According to vdW-DF-C09, ScBiO₃ (R3c) has a calculated band-gap energy of 2.85 eV.
At the GGA-PBE level, ordered Mg₀.₅Cd₀.₅Ag (Fm-3m) shows a DOS within ~0.2 eV of E_F of 0.261 states/eV per atom and a mean Fermi speed of 13.78 10⁵ m/s.
At the DFT-LDA level, ordered Si₀.₅Ge₀.₅ (P-6m2) shows a second-order elastic constant C44 of 47.50 GPa, a polycrystalline Poisson's ratio ν (Hill average) of 0.225, an empirical-model Hv of 8.702 GPa, a longitudinal sound velocity v_l (polycrystalline) of 6.322 km/s, an aggregate shear-wave velocity V_S of 3.768 km/s and a Debye characteristic temperature from elastic data of 453.0 K.
According to GGA-PBEsol, ZnPtF6 (R-3) has a volume per atom of 12.3 A^3/atom. Experimentally, ZnPtF6 (R-3) has a volume of 12.37 Å³/atom (diffraction).